First-principles data

formula  space group  case  theory  result  experiment
Pd$_5$AuSn$_2$  P4/mmm  -  PBEsol  shear modulus 54 GPa; Young's modulus 147 GPa  -
CsBiO$_3$  P6$_3$/mmc  -  r2SCAN  formation energy -1.13 eV per atom  -
Pb3CdRu4O14  R-3m  neutral O vacancy, O-rich  r2SCAN  formation energy 0.44 eV  -
Hg$_4$Zr$_{11}$N$_{10}$  C2/m  -  r2SCAN  calculated band gap 0.00 eV  -
AgCuS  Cmcm  -  HSE06  calculated least direct gap 1.02 eV; calculated band gap with spin-orbit coupling 1.03 eV  AgCuS (room-temperature orthorhombic (beta), Cmc21): band gap 1.25 eV (powder, 300 K, diffuse reflectance), band gap 0.9 eV (optical diffuse reflectance)
Mg$_2$SiTe$_4$  I-4  -  r2SCAN+rVV10  magnetic moment 0.00 μB per atom  -
MgSnP$_2$  I-42d  -  r2SCAN+rVV10  density 3.43 g/cm³; energy above competing phases -4 meV/atom; cohesive energy 3.50 eV/atom  -
Zr$_3$TaN$_2$  Cmcm  (310) facet  r2SCAN  work function 3.72 eV  -